First-principles data

compound  symmetry  system  method  remark  result  experiment
rock-salt InAs  Fm-3m  (001) surface, 17.3 Å film  LDA  -  density of states N(E) averaged over approximately EF ± 0.2 eV 0.615 states/eV per atom  -
monoclinic In5AlP6  Pm  -  optB88-vdW  doubtful: it includes the strain energy of another functional's geometry  formation enthalpy -0.29 eV per atom  -
rhombohedral IrAl3  R-3m  -  r2SCAN+rVV10  -  computed bandgap 0.00 eV  -
monoclinic InGaS3  Cm  Cd_In (6-fold site), 25% Cd  HSE06@PBE  -  computed widest gap in the density of states around EF 1.102 eV; computed HOMO-LUMO gap 1.102 eV; total spin magnetic moment of the cell 1 μ_B; highest spin moment of any atom 0.301 μ_B  undoped InGaS3 (P61): band gap = 2.73 eV (imaging spectroscopic ellipsometry)
PtNi3  C2/m  -  GGA-PBE  -  formation enthalpy -0.06 eV per atom  -
tetragonal WSi2  I4/mmm  -  GGA-PBEsol  -  density of states N(E) averaged over approximately EF ± 0.4 eV 0.139 states/eV per atom  -
β-tin-type InSb  I-4m2  Hg substituting for In, under -1% of biaxial strain in the (001) plane, 25% Hg  SCAN  -  density of states N(E) averaged over approximately EF ± 0.4 eV 0.411 states/eV per atom  -
rhombohedral GaVC2  R3m  -  PET-OMat-S (machine-learned potential)  -  bulk modulus 155 GPa  -
MgC2  I4/mmm  (001) surface, 8.4 Å film  HSE06@PBE  -  ionisation energy 7.70 eV  -
monoclinic RuNi3N  C2/m  (010)-oriented surface, 5.9 Å film  GGA-PBE  -  E_surf 1.93 J/m²  -
rhombohedral CdZn4S3Te2  R3m  (11-20)-oriented surface, 6.2 Å film  GGA-PBE  -  ionisation energy 5.64 eV  -
monoclinic Pt2Ni2SiGe3  Pm  Zn_Pt (next to 5 Ge, 4 Ni and 1 Si), 1 in 8  r2SCAN+rVV10  -  density of states N(E) averaged over approximately EF ± 0.4 eV 0.330 states/eV per atom  -
rhombohedral Li2CdZnP2  R3m  -  GGA-PBE  -  lattice parameter along the a axis 4.202 Å; c lattice constant 20.65 Å; calculated density 4.002 g/cm³; mean NN distance 2.519 Å; shortest interatomic distance d_min 2.464 Å  -
orthorhombic SnSi5  Imm2  -  GGA-PBE  -  computed bandgap 0.32 eV  -
MoS2  -  Sb substituting for S in a sheet, 12.5% Sb  LDA  doubtful  work function Φ 5.40 eV  -
tetragonal Li2CrF6  P42/mnm  -  GGA-PBEsol  -  lattice parameter along the a axis 4.578 Å; c lattice constant 8.839 Å; calculated density 3.224 g/cm³; mean NN distance 1.863 Å; shortest interatomic distance d_min 1.816 Å  -
AuMg  -  slab cut parallel to the (110) plane, about 9 Å thick  GGA-PBE  -  density of states N(E) averaged over approximately EF ± 0.2 eV 0.333 states/eV per atom  -
TiVSi4  Amm2  (010) surface, 8.7 Å film  GGA-PBEsol  doubtful: it includes the strain energy of another functional's geometry  E_surf 2.02 J/m²  -
NaLi6Sc  R-3m  Zn substituting for Li (next to 4 Li, 1 Na and 3 Sc), 1 in 24  LDA  -  density of states N(E) averaged over approximately EF ± 0.4 eV 0.741 states/eV per atom  -
D019 MgCd3  P63/mmc  Pb_Cd, 1 in 18  GGA-PBE  -  substitution energy 0.38 eV  -
trigonal Cd2HgS2Te  P3m1  (11-20)-oriented surface, 4.3 Å film  PW91  doubtful: it includes the strain energy of another functional's geometry  E_surf 0.15 J/m²  -
MnFeB2  Pmc21  (010) surface, 12.1 Å film  GGA-PBEsol  -  density of states N(E) averaged over approximately EF ± 0.2 eV 0.621 states/eV per atom; spin polarisation of the electronic states near the Fermi level -23.31 %; highest spin moment of any atom 1.996 μ_B  -
monoclinic GaAl2N2As  P21  -  PBE+D3(BJ)  -  average electron effective mass 0.18 m_0  -
tetragonal Pb4Hf3ZrO12  I4mm  -  GGA-PBEsol  doubtful: the cell and its end members may not have kept one structure  mixing enthalpy with respect to P4mm PbHfO3 and P4mm PbZrO3 0.577 meV per atom  -